DFT results

rock-salt NaCl (Fm-3m, no. 225)
functional: revTPSS
V/N: 22.6 Å^3/atom
lab value: volume = 22.43 Å³/atom (diffraction)

HfNb2N3 (I4/mmm), on the lattice of HfZr2N3
functional: DFT (PBEsol)
remark: doubtful
electronic DOS in a window of about ±0.2 eV centered on the Fermi energy: 0.425 states/eV per atom

HfZr3N4 (I4/mmm)
functional: DFT (PBEsol)
lowest q = 0 optical phonon frequency ν_opt (minus sign if imaginary): 136.2 cm-1
basal-plane ρ_e-ph at room temperature: 11.24 uOhm cm
phonon-induced electrical resistivity in the c direction at room temperature: 13.73 uOhm cm
total EPC strength λ: 0.684
electronic mean free path at room temperature: 6.125 nm

tetragonal MgHgS2 (P-4m2, no. 115), (001) biaxial strain, ε = +2%
functional: PBEsol on HSE06 bands+SOC
remark: doubtful
electron mobility averaged over all directions at room temperature: 222.0 cm²/(V s)
μ_n (∥ strain plane, avg., 300 K): 225.4 cm²/(V s)
mobility of electrons along the normal to the strained plane at room temperature: 215.1 cm²/(V s)

YC2 (P6/mmm)
functional: r²SCAN+SOC
resistivity–mean free path product in the basal plane: 5.706 10⁻¹⁶ Ω m²
out-of-plane (c-axis) ρλ product: 8.023 10⁻¹⁶ Ω m²

trigonal Hg2SSe (P3m1, no. 156)
functional: Stillinger-Weber (force field)
Voigt–Reuss–Hill shear modulus: 21.30 GPa
Young's modulus (Voigt–Reuss–Hill average): 57.09 GPa
C11: 89.76 GPa
C12: 46.86 GPa
C13: 42.13 GPa
C33: 93.57 GPa

B32 NaIn, (001) biaxial strain, ε = +1.2%
functional: DFT (r2SCAN)
lowest q = 0 optical phonon frequency ν_opt (minus sign if imaginary): 102.2 cm-1
basal-plane ρ_e-ph at room temperature: 25.79 uOhm cm
phonon-induced electrical resistivity in the c direction at room temperature: 29.50 uOhm cm
total EPC strength λ: 0.222
electronic mean free path at room temperature: 18.77 nm

cubic TiPdSn (F-43m, no. 216), cell parameters taken from HfPdSn
functional: DFT-LDA
directionally averaged hole effective mass (harmonic mean): 0.938 m_e

orthorhombic TaB (Cmcm, no. 63)
functional: DFT (PBEsol)
bulk resistivity at room temperature: 8.6 uOhm cm
lab value: resistivity = 100 μΩ cm (orthorhombic, 298 K)

zinc-blende BP (F-43m, no. 216), ε_[111] = -2.4%, uniaxial
functional: DFT (PBEsol)
K_0: 182 GPa
lab value: unstrained BP (F-43m): bulk modulus = 172 GPa

B2 CoAl (Pm-3m), -1.5% biaxial strain in the (001) plane
functional: DFT (PBEsol)
electronic DOS in a window of about ±0.2 eV centered on the Fermi energy: 0.407 states/eV per atom
average v_F: 2.977 10⁵ m/s
isotropically averaged Drude plasma energy: 4.115 eV
intraband plasma energy for polarisation parallel to the basal plane: 3.959 eV
ω_p ∥ c: 4.410 eV
direction-averaged resistivity scaling figure of merit (ρ_0λ): 15.55 10⁻¹⁶ Ω m²

Ba2SrHg3 (P-3m1)
functional: PET-OMAD-S (machine-learned potential)
transverse wave speed c_T in a polycrystalline solid: 1.354 km/s
Debye temperature from elastic constants: 140.0 K